DFT results

[HSE] cubic LaFeO3 (remark: doubtful): calculated electronic band gap = 1.19 eV
[HSE] SnSi6C2Ge5 (R3m): calculated electronic band gap = 0.00 eV
[HSE] monoclinic AuSbO4 (C2/c): calculated electronic band gap = 3.66 eV
[HSE] monoclinic Hg3In3AsP2Se3 (Cm): calculated electronic band gap = 0.50 eV
[r²SCAN+D3(BJ)] triclinic YZr4O9 (P1), external pressure of 5 GPa: calculated electronic band gap = 0.00 eV
[r²SCAN] monoclinic ordered In0.5Ga0.5As (Cm), +1.5% (001) biaxial strain: calculated electronic band gap = 0.25 eV; vs expt.: In0.5Ga0.5As (alloy, F-43m): band gap 0.72 eV (polycrystal, 300 K, direct, n = 5e16 to 2.5e18 cm-3, photoconductivity)
[WC] orthorhombic IrCoCu2Al4 (Cmm2): calculated electronic band gap = 0.00 eV
[HSEsol] rhombohedral ordered In0.4Ga0.6Sb0.2As0.8 (R3m): calculated electronic band gap = 0.00 eV
[vdW-DF-cx] TaPd2 (Immm), -1.5% biaxial strain in the (100) plane: calculated electronic band gap = 0.00 eV
[HSE] monoclinic Na2YBiSe4 (P2/m), fixed Na2AcBiSe4 cell: calculated electronic band gap = 2.05 eV
[HSEsol+SOC] tetragonal AgPt (P4/mmm), superlattice, 1/1 stacking: calculated electronic band gap = 0.00 eV
[SCAN+rVV10] rhombohedral Cd2In2O5 (R3m), fixed Zn2In2O5 cell: calculated electronic band gap = 0.76 eV
[RS-DDH] orthorhombic AlBN2 (Pmc21), -3.6% equibiaxial strain in (100), other strain components zero: calculated electronic band gap = 6.53 eV
[DFT-LDA] trigonal ZrSn2S5Se (P3m1), +1.6% (0001) biaxial strain: calculated electronic band gap = 0.80 eV
[HISS] hexagonal Co3Si (P63/mmc): calculated electronic band gap = 0.00 eV; vs expt.: Co3Si (phase not stated): band gap 0 eV (metallic, no gap)
[SOGGA11-X] hexagonal ordered LiBeP0.5As0.5 (P-6m2): calculated electronic band gap = 3.45 eV
[HSE] tetragonal ScZn2Ga (P4/mmm): calculated electronic band gap = 0.00 eV
[HLE16] zinc-blende MgSe: calculated electronic band gap = 4.00 eV; vs expt.: band gap 4.0 eV (zincblende)
[B3LYP] tetragonal Cs2PbCl2At2 (I4/mmm), under uniaxial strain of +1% in the [110] direction: calculated electronic band gap = 3.48 eV
[r²SCAN] cubic Na8Se3O (Pm-3m): calculated electronic band gap = 2.20 eV
[r²SCAN+D4] antifluorite Li2O: calculated electronic band gap = 5.78 eV; vs expt.: band gap 8.0 eV
[HSE] trigonal Ce2N2Se (P-3m1), -2% (0001) biaxial strain: calculated electronic band gap = 1.97 eV
[HSE] orthorhombic ordered Sc0.25Ga0.25Al0.5N (Pmm2): calculated electronic band gap = 3.80 eV
[vdW-DF-cx] tetragonal ordered Zr0.5Ti0.5VSi (P4mm), fixed ZrTiTa2Si2 cell: calculated electronic band gap = 0.00 eV
[HSE] rhombohedral CaZrN2 (R-3m), +1% equibiaxial strain in (0001), other strain components zero: calculated electronic band gap = 1.46 eV
[HSE] tetragonal BaSnN2 (P4/nmm): calculated electronic band gap = 1.02 eV
[HSE] InAl3SbAs3 (Pm): calculated electronic band gap = 1.37 eV
[HSE] tetragonal ordered Zn0.5Cd0.5Te (P-4m2): calculated electronic band gap = 1.76 eV
[HISS+SOC] tetragonal ScIr2In (P4/mmm): calculated electronic band gap = 0.00 eV
[r²SCAN+rVV10] tetragonal ScPd5Al4 (P4/mmm): calculated electronic band gap = 0.00 eV
[optB86b-vdW] orthorhombic TaNb2WP4 (Pmm2): calculated electronic band gap = 0.00 eV
[revPBE0] rhombohedral CdB2SiO6 (R-3): calculated electronic band gap = 6.79 eV